Computed values

Nb₂MgO₅ in Cmcm was studied in r²SCAN, where its mean atomic volume equals 14.1 Å^3/atom.
CsInBr2 in R-3m was studied in BLYP, where its mean atomic volume equals 47.3 Å^3/atom.
Al₃In₃NP₅ in P3m1 was studied in r2SCANh, where its mean atomic volume equals 21.2 Å^3/atom.
Within BLYP, CrTi₄ in I4/m (+1.5% biaxial strain in the (001) plane) is found to have a mean atomic volume of 16.8 Å^3/atom.
Within SevenNet-l3i5 (machine-learned potential), fct PtCo (+2% uniaxial strain along [001]) is found to have a mean atomic volume of 13.6 Å^3/atom. Measurements on unstrained PtCo (P4/mmm) find a volume of 13.34 Å³/atom (diffraction).
Within GFN1-xTB (tight binding), GaInN₂ in R3m (at 8 GPa) is found to have a mean atomic volume of 13.8 Å^3/atom.
PdMgBa₂ in R3m was studied in r²SCAN, where its mean atomic volume equals 41.2 Å^3/atom.
ScAg4Al in F-43m was studied in SevenNet-0 (machine-learned potential), where its mean atomic volume equals 19.2 Å^3/atom.
Cd₃HgS₃Se in R3m was studied in HSE06, where its mean atomic volume equals 26.4 Å^3/atom.
Within HSE06, Hf2ZrNi4Sb4 in I-42m is found to have a mean atomic volume of 19.8 Å^3/atom.
Within PET-OMat-S (machine-learned potential), Ge3C in R3m (-2.25% uniaxial strain along [11-20]) is found to have a mean atomic volume of 17.4 Å^3/atom.
Within MS-PBEl, HgZr₅ in P4/mmm is found to have a mean atomic volume of 22.6 Å^3/atom.
Within r²SCAN, Nb₂Ba₂O₇ in C2/m (at 8 GPa) is found to have a mean atomic volume of 15.1 Å^3/atom.
Within PBEsol, 4H-SiC in P63mc (-3.6% biaxial strain in the (0001) plane) is found to have a mean atomic volume of 9.7 Å^3/atom. When unstrained SiC (24-layer polytype, R3m) is measured, the volume is 10.37 Å³/atom (diffraction).
Ca₄AsSeSCl in I4̄m2 was studied in r2SCAN+D3(BJ)-ATM, where its mean atomic volume equals 24.8 Å^3/atom.
Within vdW-DF2, Sn2Ge2STe2Se in Pm is found to have a mean atomic volume of 33.7 Å^3/atom.